DFT results

Experimentally, unstrained CaS (Fm-3m) has a volume of 23.03 Å³/atom (diffraction).
Task: estimate the DFT-PBEsol result for rock-salt CaS [Fm-3m] (-0.8% biaxial strain in the (111) plane).
Answer: atomic volume 22.1 Å³/atom

Q: What does DFT-PBEsol give for TiSiC2 [R3m]?
A: The atomic volume is 11.6 Å³/atom.

Task: estimate the AM05 result for AgScSe$_2$ [P$\bar{3}$m1, no. 164] (ε$_{biax}$ = +1.5% in the (0001) plane).
Answer: atomic volume 21.3 Å³/atom

Task: estimate the DFT-PBEsol result for AgCuIrRu [P3m1, no. 156].
Answer: atomic volume 14.0 Å³/atom

As measured, CuO2Sc (R-3m) has a volume of 12.75 Å³/atom (diffraction).
Q: What does DFT-PBEsol give for delafossite CuO$_2$Sc [R$\bar{3}$m, no. 166]?
A: The atomic volume is 12.5 Å³/atom.

Q: What does DFT-PBEsol give for AlIn$_3$ [I4/mmm, no. 139]?
A: The atomic volume is 23.5 Å³/atom.

Measurements on PbTiO3 (P4mm) at ambient pressure find a volume of 12.63 Å³/atom (diffraction).
Q: What does DFT-PBE give for tetragonal PbTiO3 [P4mm] (at 12 GPa)?
A: The atomic volume is 11.9 Å³/atom.

Task: estimate the DFT-PBE result for L10 GaTi.
Answer: atomic volume 15.8 Å³/atom

Q: What does DFT-r2SCAN give for B$_2$GaN$_2$P [P3m1, no. 156]?
A: The atomic volume is 9.8 Å³/atom.

In the lab, LaP (Fm-3m) at ambient pressure shows a volume of 27.34 Å³/atom (diffraction).
Task: estimate the MACE-MPA-0 (machine-learned potential) result for rock-salt LaP [Fm$\bar{3}$m, no. 225] (P = 2 GPa).
Answer: atomic volume 27.0 Å³/atom

Q: What does RPBE give for Sn2GeSi [P-4m2] (+3% uniaxial strain along [001])?
A: The atomic volume is 30.1 Å³/atom.

Task: estimate the MACE-MPA-0 (machine-learned potential) result for CHf$_2$Ru [P6$_3$/mmc, no. 194].
Answer: atomic volume 15.2 Å³/atom